Simulation summary

orthorhombic Hf2CrN3 (Immm)
functional: BLYP+SOC
magnetization M: 0.4 Bohr magnetons per atom

orthorhombic ordered Cs0.2Rb0.8Cl (Immm)
functional: PBEsol
remark: doubtful
harmonic mean of the directional hole effective masses: 1.485 m0

chromatite (calcium chromate(VI)), pressurized to 5 GPa
functional: B3LYP
theoretical energy band gap: 3.9 eV

orthorhombic CSi7 (Pmm2)
functional: HSE06
theoretical minimum direct band gap: 0.270 eV

Zn5SSe4 (R3m), +2.4% biaxial strain in the (11-20) plane
functional: GW (G₀W₀@PBEsol)
theoretical energy band gap: 2.1 eV
experimental value: ZnS0.2Se0.8 (P63mc): band gap 2.84 eV (nanostructure, UV-vis absorption edge)

trigonal MgZn2Sb2 (P-3m1)
functional: r²SCAN
lowest zone-center optical phonon frequency (negative if imaginary): 43.16 cm-1

monoclinic ordered Ta0.5Nb0.5Pt (C2/m)
functional: r²SCAN
minimum first-shell coordination distance d_min of Pt: 2.776 angstrom
d_max from Pt to its first coordination shell: 2.909 angstrom

tetragonal HfIrRh2 (P4/mmm)
functional: PBEsol
lowest zone-center optical phonon frequency (negative if imaginary): 123.0 cm-1
phonon-induced electrical resistivity parallel to the basal plane at room temperature: 10.68 uOhm cm
ρ_c (phonon-limited, 300 K): 8.889 uOhm cm
e-ph coupling constant: 0.329
electron mean free path (EMFP) at room temperature: 9.070 nm

tetragonal NbTi2Mo5 (I4/mmm)
functional: PET-OMAD-S (machine-learned potential)
bulk modulus B: 197 GPa

LiRuF6 (P312), +3% biaxial strain in the (11-20) plane
functional: HSE06
magnetization M: 0.4 Bohr magnetons per atom

InHBrI (R3m)
functional: r2SCAN+D3(BJ)
remark: doubtful: it relaxed to a cell whose proportions differ from the given one's by over 8%
heat of formation: -0.3 eV atom⁻¹

rhombohedral ordered In0.5Ga0.5P0.5As0.5 (R3m), (0001) biaxial strain, ε = -1.5%
functional: CHGNet 0.3.0 (machine-learned potential)
E_strained − E_unstrained: 1.456 meV per atom
average in-plane stress (σ_xx + σ_yy)/2 (tensile > 0): -0.712 GPa